{"compound": "cubic Ag3Pb", "space_group": "Pm-3m", "method": "PBEsol", "aggregate shear-wave velocity VS [km s⁻¹]": 1.320, "elastic-constant Debye temperature TD [K]": 165.9}
{"compound": "tetragonal InAl2Sb2As", "space_group": "I-4m2", "method": "PBEsol", "aggregate shear-wave velocity VS [km s⁻¹]": 2.412, "elastic-constant Debye temperature TD [K]": 261.7}
{"compound": "ZnO", "space_group": "F-43m", "method": "PBEsol", "aggregate shear-wave velocity VS [km s⁻¹]": 2.604, "elastic-constant Debye temperature TD [K]": 384.5, "experiment": "ZnO (P63mc): transverse speed of sound 2.945 km/s (300 K); ZnO (wurtzite, P63mc): Debye temperature 416 K (calorimetric, low-temperature limit)"}
{"compound": "orthorhombic Cu2SiO3", "space_group": "Cmc21", "method": "PBEsol", "aggregate shear-wave velocity VS [km s⁻¹]": 1.971, "elastic-constant Debye temperature TD [K]": 290.8}
{"compound": "AlBAs2", "space_group": "R3m", "method": "PBEsol", "aggregate shear-wave velocity VS [km s⁻¹]": 3.737, "elastic-constant Debye temperature TD [K]": 468.7}
{"compound": "Zn2SSe", "space_group": "P-4m2", "system": "+3% biaxial strain in the (001) plane", "method": "PBEsol", "aggregate shear-wave velocity VS [km s⁻¹]": 2.545, "elastic-constant Debye temperature TD [K]": 306.0}
{"compound": "Ti2NbB6", "space_group": "R-3m", "method": "PET-OMAD-S (machine-learned potential)", "aggregate shear-wave velocity VS [km s⁻¹]": 6.492, "elastic-constant Debye temperature TD [K]": 1034}
{"compound": "TiNbC2", "space_group": "P4/mmm", "method": "PET-OMAD-S (machine-learned potential)", "aggregate shear-wave velocity VS [km s⁻¹]": 4.942, "elastic-constant Debye temperature TD [K]": 745.6}
{"compound": "tetragonal Al4PAs3", "space_group": "I-42m", "method": "PBEsol", "aggregate shear-wave velocity VS [km s⁻¹]": 3.474, "elastic-constant Debye temperature TD [K]": 409.1}
{"compound": "Hf3NbC4", "space_group": "Pm-3m", "method": "PBE", "aggregate shear-wave velocity VS [km s⁻¹]": 4.140, "elastic-constant Debye temperature TD [K]": 590.5}
{"compound": "cubic Ba3SrCl8", "space_group": "Pm-3m", "method": "PET-OMAD-S (machine-learned potential)", "aggregate shear-wave velocity VS [km s⁻¹]": 1.703, "elastic-constant Debye temperature TD [K]": 182.3}
{"compound": "Zn4Se3S", "space_group": "P-43m", "method": "PBEsol", "aggregate shear-wave velocity VS [km s⁻¹]": 2.409, "elastic-constant Debye temperature TD [K]": 288.2}
{"compound": "L12 CuPd3", "method": "PET-OMAD-S (machine-learned potential)", "aggregate shear-wave velocity VS [km s⁻¹]": 2.049, "elastic-constant Debye temperature TD [K]": 286.9}
{"compound": "tetragonal In2AlP2As", "space_group": "I-4m2", "method": "PBEsol", "aggregate shear-wave velocity VS [km s⁻¹]": 2.731, "elastic-constant Debye temperature TD [K]": 312.8}
{"compound": "cubic ZrTa3C4", "space_group": "Pm-3m", "method": "PBEsol", "aggregate shear-wave velocity VS [km s⁻¹]": 4.250, "elastic-constant Debye temperature TD [K]": 622.7}
{"compound": "rhombohedral GaBP2", "space_group": "R3m", "method": "PBEsol", "aggregate shear-wave velocity VS [km s⁻¹]": 4.612, "elastic-constant Debye temperature TD [K]": 607.1}
{"compound": "LaSc3As4", "space_group": "Pm-3m", "method": "optB88-vdW", "aggregate shear-wave velocity VS [km s⁻¹]": 3.113, "elastic-constant Debye temperature TD [K]": 358.9}
{"compound": "Mg3PbSe4", "space_group": "Pm-3m", "method": "PET-OMat-S (machine-learned potential)", "aggregate shear-wave velocity VS [km s⁻¹]": 2.573, "elastic-constant Debye temperature TD [K]": 295.9}
{"compound": "trigonal GeSi3", "space_group": "P3m1", "system": "under uniaxial strain of -1.5% in the [0001] direction", "method": "PBEsol", "aggregate shear-wave velocity VS [km s⁻¹]": 4.298, "elastic-constant Debye temperature TD [K]": 519.2}
{"compound": "tetragonal AlGaP2", "space_group": "P-4m2", "method": "PBEsol", "aggregate shear-wave velocity VS [km s⁻¹]": 3.891, "elastic-constant Debye temperature TD [K]": 472.1}
{"compound": "cubic KNa3H4", "space_group": "Pm-3m", "method": "PET-OMAD-S (machine-learned potential)", "aggregate shear-wave velocity VS [km s⁻¹]": 3.250, "elastic-constant Debye temperature TD [K]": 421.4}
{"compound": "tetragonal Al2AsP", "space_group": "P-4m2", "method": "PET-OMAD-S (machine-learned potential)", "aggregate shear-wave velocity VS [km s⁻¹]": 3.545, "elastic-constant Debye temperature TD [K]": 422.2}
{"compound": "tetragonal Sc2BiSb", "space_group": "P4/mmm", "method": "PBEsol", "aggregate shear-wave velocity VS [km s⁻¹]": 2.232, "elastic-constant Debye temperature TD [K]": 252.1}
{"compound": "tetragonal InAl2PAs2", "space_group": "I-4m2", "method": "PBEsol", "aggregate shear-wave velocity VS [km s⁻¹]": 2.954, "elastic-constant Debye temperature TD [K]": 341.6}
{"compound": "cubic Zn4SeS3", "space_group": "P-43m", "method": "PET-OMAD-S (machine-learned potential)", "aggregate shear-wave velocity VS [km s⁻¹]": 2.661, "elastic-constant Debye temperature TD [K]": 326.4}
{"compound": "cubic zinc telluride", "space_group": "F-43m", "system": "biaxially strained by +1.5% in the (001) plane", "method": "PBEsol", "aggregate shear-wave velocity VS [km s⁻¹]": 2.053, "elastic-constant Debye temperature TD [K]": 223.9, "experiment": "ZnTe (F-43m): Debye temperature 225 K (from low-temperature elastic constants, on a single crystal)"}
{"compound": "monoclinic TlBiTeSe", "space_group": "C2/m", "method": "PET-OMAD-S (machine-learned potential)", "aggregate shear-wave velocity VS [km s⁻¹]": 1.437, "elastic-constant Debye temperature TD [K]": 152.1}
{"compound": "tetragonal Ca2MoWO8", "space_group": "I-4", "method": "PBEsol", "aggregate shear-wave velocity VS [km s⁻¹]": 2.527, "elastic-constant Debye temperature TD [K]": 360.0}
{"compound": "cubic Na4HF3", "space_group": "Pm-3m", "method": "PBEsol", "aggregate shear-wave velocity VS [km s⁻¹]": 3.413, "elastic-constant Debye temperature TD [K]": 482.9}
{"compound": "orthorhombic In2AlSb3", "space_group": "Imm2", "method": "PBEsol", "aggregate shear-wave velocity VS [km s⁻¹]": 2.107, "elastic-constant Debye temperature TD [K]": 218.6}
{"compound": "Sc2AsP", "space_group": "P4/mmm", "method": "PBEsol", "aggregate shear-wave velocity VS [km s⁻¹]": 3.791, "elastic-constant Debye temperature TD [K]": 469.6}
{"compound": "Pb4TeSe3", "space_group": "Pm-3m", "method": "LDA", "aggregate shear-wave velocity VS [km s⁻¹]": 1.897, "elastic-constant Debye temperature TD [K]": 204.9}